First-principles data

## C40 CrSi2
HSEsol results
mean atomic volume: 11.2 Å^3/atom
expt.: volume = 12.02 Å³/atom (diffraction)

## V2AlC MAX phase in P63/mmc
optB88-vdW results
mean atomic volume: 12.0 Å^3/atom

## spinel ZnFe2O4
r2SCAN0 results
mean atomic volume: 10.6 Å^3/atom
expt.: volume = 10.74 Å³/atom (diffraction)

## rhombohedral LaAlO3 in R-3c
B3LYP results
polycrystalline shear modulus G: 108 GPa
E_iso: 272 GPa
ν_iso: 0.261
stiffness matrix element C11: 344 GPa
stiffness matrix element C12: 126 GPa
stiffness matrix element C13: 95.7 GPa
expt.: C11 = 337 GPa (Brillouin scattering and ultrasound), C12 = 151 GPa (Brillouin scattering and ultrasound), C13 = 93 GPa (Brillouin scattering and ultrasound)

## LiGaS2 in Pna21
DFT-PBE results
computed minimum direct energy gap: 2.94 eV
expt.: band gap = 4.15 eV

## rock-salt EuSe in Fm-3m
DFT-HSE06 results
mean atomic volume: 30.0 Å^3/atom
expt.: volume = 29.66 Å³/atom (diffraction)

## ilmenite FeTiO3 in R-3
vdW-DF2 results
incompressibility: 155 GPa
expt.: bulk modulus = 170 GPa (ilmenite)

## HfAg in P4/nmm
B3LYP results
mean atomic volume: 20.3 Å^3/atom

## cubic BaZrO3
vdW-DF3-opt2 results
remark: the highest polar mode's
frequency of the q = 0 transverse optical mode: 504 cm-1

## In4Te3 in Pnnm
DFT-PBEsol results
mean atomic volume: 31.1 Å^3/atom
expt.: volume = 31.62 Å³/atom (diffraction)

## C16 Zr2Ni in I4/mcm
vdW-DF2 results
formation energy: -0.35 eV per atom
expt.: formation enthalpy = -112 kJ/mol (powder, calorimetry)

## B1 KF
BLYP results
longitudinal sound velocity: 4.61 km s⁻¹
shear-wave speed: 2.66 km s⁻¹
θ_Debye: 320 K
expt.: longitudinal speed of sound = 4.641 km/s (298 K), transverse speed of sound = 2.571 km/s (rock salt, 295 K, Hill average of single-crystal constants, ultrasonic pulse), Debye temperature = 336 K (from elastic constants at 4.2 K)